{"compound": "Mg2Be4Se3Te3", "space_group": "P3m1, trigonal", "method": "PET-OMat-S (machine-learned potential)", "volume [Å³/atom]": 23}
{"compound": "C20H14F4O4", "space_group": "P-1, triclinic", "method": "CHGNet 0.3.0+D3(BJ) (machine-learned potential)", "remark": "doubtful: it relaxed to a cell whose proportions differ from the given one's by over 8%", "volume [Å³/atom]": 10, "measured": "volume 10.13 Å³/atom (203 K, diffraction)"}
{"compound": "In5GaP4Sb2", "space_group": "Pmm2, orthorhombic", "system": "-1.6% (010) biaxial strain", "method": "MACE-MPA-0 (machine-learned potential)", "volume [Å³/atom]": 28}
{"compound": "Al2PSb", "space_group": "P1", "method": "SevenNet-0 (machine-learned potential)", "volume [Å³/atom]": 25}
{"compound": "RhCu7", "space_group": "P2/m, monoclinic", "method": "PET-OMat-S (machine-learned potential)", "volume [Å³/atom]": 12}
{"compound": "V2S3", "space_group": "R-3c, rhombohedral", "method": "r2SCAN", "volume [Å³/atom]": 16}
{"compound": "Ti2CoPd2Si4", "space_group": "P-3m1, trigonal", "method": "PBEsol", "volume [Å³/atom]": 15}
{"compound": "Li3MgO", "space_group": "Pm-3m, cubic", "method": "r2SCAN", "volume [Å³/atom]": 14}
{"compound": "Ta3Nb2CrC6", "space_group": "P3m1, trigonal", "method": "PET-OMat-S (machine-learned potential)", "volume [Å³/atom]": 11}
{"compound": "LiNbO3-type ZnSnO3", "method": "r2SCAN", "volume [Å³/atom]": 11}
{"compound": "CsBrF6", "space_group": "R-3m, rhombohedral", "method": "HSE06", "volume [Å³/atom]": 20, "measured": "CsBrF6 (R-3): volume 17.48 Å³/atom (diffraction)"}
{"compound": "B2 NiTi", "space_group": "Pm-3m, cubic", "method": "PBEsol", "volume [Å³/atom]": 13, "measured": "NiTi (P21/m): volume 13.68 Å³/atom (diffraction)"}